PrCu3Fe4O12 (Im-3): theory against experiment

### Volume
| source | value | notes |
|---|---|---|
| r²SCAN+U | 10.18 Å³/atom | calculated |
| experiment | 10.11 Å³/atom | 100 K, diffraction |